hexagonal HfZr$_{2}$TiN$_{4}$ (hafnium zirconium titanium nitride) in P$\bar{6}$m2 | r2SCAN | unit-cell parameter a: 3.118 Å | unit-cell parameter c: 10.76 Å | ρ: 8.518 g/cc | ⟨d$_{NN}$⟩: 2.233 Å | shortest interatomic distance: 2.196 Å
Cs3ClBr2 in P-3m1 | r2SCAN | unit-cell parameter a: 5.098 Å | unit-cell parameter c: 12.49 Å
trigonal TiNbAlC (titanium niobium aluminum carbide) in P$\bar{3}$m1, $\mathrm{Hf_{Ti}}$ center, 12.5% Hf | r2SCAN | unit-cell parameter a: 3.092 Å | unit-cell parameter c: 13.90 Å | average distance from the dopant site to its 3 nearest neighbors: 2.208 Å | relative variation of the volume per atom: 1.167 %
monoclinic Ni$_{3}$Sb$_{2}$As$_{2}$ in P2$_{1}$/c, $\mathrm{Co_{Ni}}$ center (8-fold site), 1 in 12 | r2SCAN | unit-cell parameter a: 6.137 Å | length of lattice vector b: 6.405 Å | unit-cell parameter c: 6.329 Å | average distance from the dopant site to its 8 nearest neighbors: 2.512 Å | relative variation of the volume per atom: -0.172 %
tetragonal Ti-Cr-Ga compound Ti$_{4}$CrGa$_{3}$ in I4/mmm | r2SCAN | unit-cell parameter a: 4.338 Å | unit-cell parameter c: 12.76 Å | ρ: 6.260 g/cc | ⟨d$_{NN}$⟩: 2.661 Å | shortest interatomic distance: 2.657 Å
monoclinic Zr$_{3}$MoRu$_{2}$Si$_{3}$ (zirconium molybdenum ruthenium silicide) in Cm | r2SCAN | unit-cell parameter a: 6.963 Å | length of lattice vector b: 11.87 Å | unit-cell parameter c: 3.506 Å
tetragonal MgTa$_{2}$O$_{6}$ (magnesium tantalum oxide) in P4$_{2}$/mnm, $\mathrm{As_{O}}$ center (site 2 of 2), 1 in 24 | r2SCAN | unit-cell parameter a: 4.789 Å | unit-cell parameter c: 9.333 Å | average distance from the dopant site to its 3 nearest neighbors: 2.444 Å | relative variation of the volume per atom: 4.298 %
rhombohedral Ga$_{4}$InPSb$_{4}$ in R3m | r2SCAN | unit-cell parameter a: 4.306 Å | unit-cell parameter c: 52.94 Å
hexagonal DyCuSi (dysprosium copper silicide) in P6$_{3}$/mmc | PBEsol | unit-cell parameter a: 4.085 Å | unit-cell parameter c: 7.520 Å | ρ: 7.766 g/cc | ⟨d$_{NN}$⟩: 2.578 Å | shortest interatomic distance: 2.359 Å; vs measured: a = 4.146, c = 7.416 Å (diffraction)
hexagonal Ni$_{3}$Ti$_{3}$GeSi$_{2}$ in P$\bar{6}$2m | r2SCAN | unit-cell parameter a: 6.092 Å | unit-cell parameter c: 3.705 Å | ρ: 6.253 g/cc | ⟨d$_{NN}$⟩: 2.413 Å | shortest interatomic distance: 2.306 Å
cubic BeZn$_{3}$Se$_{4}$ (beryllium zinc selenide) in P$\bar{4}$3m, $\mathrm{Te_{Se}}$ center, 1 in 16 | r2SCAN | unit-cell parameter a: 5.569 Å | average distance from the dopant site to its 4 nearest neighbors: 2.547 Å | relative variation of the volume per atom: 1.595 %
cubic Cr-Ir compound CrIr$_{3}$ in Pm$\bar{3}$m | PBEsol | unit-cell parameter a: 3.777 Å | ρ: 19.37 g/cc | ⟨d$_{NN}$⟩: 2.671 Å | shortest interatomic distance: 2.671 Å; vs measured: a = 3.801 Å (α', ordered Cu3Au type)
hexagonal Ta$_{2}$N in P$\bar{3}$1m | r2SCAN | unit-cell parameter a: 5.290 Å | unit-cell parameter c: 4.932 Å; vs measured: a = 5.255, c = 4.919 Å (trigonal)
langasite-type Sr$_{3}$Fe$_{3}$Si$_{2}$NbO$_{14}$, $\mathrm{In_{Si}}$ center, 1 in 6 | r2SCAN (remark: not the ground state) | unit-cell parameter a: 8.290 Å | unit-cell parameter c: 5.173 Å | average distance from the dopant site to its 4 nearest neighbors: 2.044 Å | relative variation of the volume per atom: -0.022 %
orthorhombic TaNb$_{12}$Sb$_{3}$ (tantalum niobium antimonide) in Pmmm, $\mathrm{Ti_{Nb}}$ center (site 3 of 5), 8.33% Ti | r2SCAN | unit-cell parameter a: 5.272 Å | length of lattice vector b: 5.286 Å | unit-cell parameter c: 10.54 Å | average distance from the dopant site to its 14 nearest neighbors: 3.060 Å | relative variation of the volume per atom: -0.365 %
monoclinic HfSnPt$_{2}$Se$_{8}$ (hafnium tin platinum selenide) in C2/m | r²SCAN+rVV10 | unit-cell parameter a: 23.79 Å | length of lattice vector b: 3.745 Å | unit-cell parameter c: 6.566 Å